DFT results

compound, space group, case, theory, remark, theoretical band gap [eV], experiment
ZrMoN, "Pmn2_1, orthorhombic", -, HISS, -, 0.00, -
IrZn2, "Fm-3m, cubic", -, optB88-vdW, -, 0.00, "IrZn2 (phase not stated): band gap 0 eV (a metal, no gap)"
palladium tetrachloride, "I4_1md, tetragonal", -, MS-B86bl, doubtful: it relaxed to a cell whose proportions differ from the given one's by over 8%, 0.24, -
BaMn2Bi2, "I4/mmm, tetragonal", at 2 GPa, HISS, -, 0.72, -
In5PAs4, "I-4, tetragonal", -, DFT-HSE06, -, 0.55, -
stannite copper cadmium tin selenide, -, uniaxially strained by +4.5% along [001], SOGGA, -, 0.00, unstrained Cu2CdSnSe4 (I-42m): band gap 0.96 eV
GaAlB2N4, "Cm, monoclinic", -1.6% (100) biaxial strain, DFT-HSE06, -, 5.22, -
Cd2SnSe3S, Cm, -, DFT-HSE06, -, 2.09, -
magnesium cyanamide, "R-3m, rhombohedral", +2% (11-20) biaxial strain, PBE0, -, 5.58, -
In2Al3GaAs4P2, "Cm, monoclinic", at 3 GPa, DFT-HSE06, -, 1.51, -
V3Zn, "P4/mmm, tetragonal", using the V3Al cell parameters, DFT-HSE06, -, 0.00, -
MgTaIrZn, "F-43m, cubic", -, BLYP, -, 0.00, -
CsPtH2, "Cmcm, orthorhombic", using the FrPtH2 cell parameters, DFT-HSE06, -, 0.00, -
HfPbGe2O8, "P2/m, monoclinic", -, DD-r²SCANH, -, 2.81, -
In3AlP2As2, "Amm2, orthorhombic", -, DFT-HSE06, -, 1.29, -
Cr2Co, Fd-3m, -1.5% biaxial strain in the (111) plane, WC, -, 0.00, -
Ti4CN2, "I4/mmm, tetragonal", -, WC, -, 0.00, -
Ag2In2SeS3, C2, -, r²SCAN+D4, -, 0.71, -
ZrHfRu2, "P4/mmm, tetragonal", -, DFT-HSE06, -, 0.00, -
hafnium silicon selenide, "P4/nmm, tetragonal", using the HfGeSe cell parameters, DFT-HSE06, -, 0.00, -
LiAcPb2Se4, "I4/mmm, tetragonal", -, TASK, -, 1.75, -
GaAl2As3, "C222_1, orthorhombic", -, DFT-HSE06, -, 2.11, -
Sc2CuSi2, "P4/mbm, tetragonal", -, WC, -, 0.00, -
AgRhPbS4, "Imma, orthorhombic", -, r²SCAN+rVV10+SOC, -, 0.35, -
HfZr2S6, "C2/m, monoclinic", -, mBEEF, -, 1.36, -
Cs2SbOF5, I4mm, on the lattice of Cs2BiOF5, GW (G₀W₀@r²SCAN), -, 6.88, -
BaSrAuGa, "R3m, rhombohedral", -, DFT-HSE06, -, 0.00, -
RbBeP, "P6_3/mmc, hexagonal", -, DFT-r2SCAN, -, 1.12, -
MnZn2CoSe4, "P-42m, tetragonal", uniaxially strained by +1.5% along [001], AM05, -, 0.00, -
Pb3CdSSe3, "Imm2, orthorhombic", -1% (001) biaxial strain, r²SCAN+rVV10, -, 0.98, -
Ba3Lu4O9, "R-3, rhombohedral", -, DFT-HSE06, -, 4.98, "Ba3Lu4O9 (R3): band gap 5.64 eV (powder, diffuse reflectance)"
Sn2WMoSe8, "P3m1, trigonal", -, DFT-HSE06, -, 0.00, -